Simulation summary

* Fe1 Mn1 O5 Sr2 (P4/mmm): r²SCAN volume 12.6 Å³/atom
* LiMgF3 (R3c): r²SCAN bulk modulus 83 GPa
* Ac1 Ge1 Li1 O4 (I-4): r²SCAN density 6.31 g/cm³, cohesive energy 5.59 eV/atom
* NbHSe2 (P63/mmc): optB88-vdW calculated excess of a free layer's least direct gap over its band gap 0.36 eV, depth of a free layer's highest filled level below the vacuum's 6.32 eV, step in the vacuum level across a free layer 0.00 eV, calculated excess of a free layer's band gap over the crystal's 0.80 eV, net moment of a free layer 0 μB per nm²
* CaLaCuSe2S (Cmcm): r2SCAN+rVV10 density 5.34 g/cm³, energy above competing phases 2 meV/atom, cohesive energy 5.04 eV/atom
* V3O5F (Pm): r2SCAN+U+rVV10 fit to orders, mean field mean-field Curie temperature by the fit to orders 261 K
* F4 Pd1 Rb1 (P4/mmm), bands: r2scan: constrained RPA (on r2SCAN's bands without spin) repulsion U in the frontier d bands by constrained RPA 5.8 eV, Hund's coupling J in the frontier d bands by constrained RPA 0.32 eV, ratio U/W of the frontier d bands by constrained RPA 1.11, ratio of the cost of moving an electron between two ions to its orbitals' spread by hopping 1.89
* I3 Li6 N1 (I4/m): HSE calculated band gap 3.59 eV
* Ba4NI3Cl2 (P1): r2SCAN+rVV10 density 4.41 g/cm³, cohesive energy 4.14 eV/atom
* Bi1 F3 (P-3m1): r²SCAN energy of formation -2.55 eV/atom; vs experimental value: Bi1 F3 (phase not stated): formation enthalpy = -900 kJ/mol (298 K)
* alpha-TiCl3 (R-3): r2SCAN+rVV10 (remark: the magnetic order is undecided) net moment 0.25 μB/atom
* Bi2 Cl1 Nd1 O4 (P4/mmm): GGA-PBE (remark: 4f moments left out) net moment 0.00 μB/atom
* Br6 K3 N1 (C2/m): r²SCAN net moment 0.00 μB/atom
* In1 Li1 Se2 (P-42c): r²SCAN net moment 0.00 μB/atom
* Bi1 Se1 (I-4): a Pourbaix diagram (r2SCAN+rVV10, with tabulated energies of ions and oxides) largest share of its atoms other than O and H that dissolve or leave as gas at pH 7 from −0.7 to 0.7 V 50 %, volume of the solids with oxygen that it turns into where it is least stable at pH 7 from −0.7 to 0.7 V, over its own 0.0, largest driving force to decompose in water at pH 7 from −0.7 to 0.7 V 0.89 eV per atom
* Ca1 Se1 (P6_3/mmc): r²SCAN energy of formation -2.25 eV/atom; vs experimental value: Ca1 Se1 (Fm-3m): formation enthalpy = -88 kcal/mol, or -1.91 eV/atom (298 K)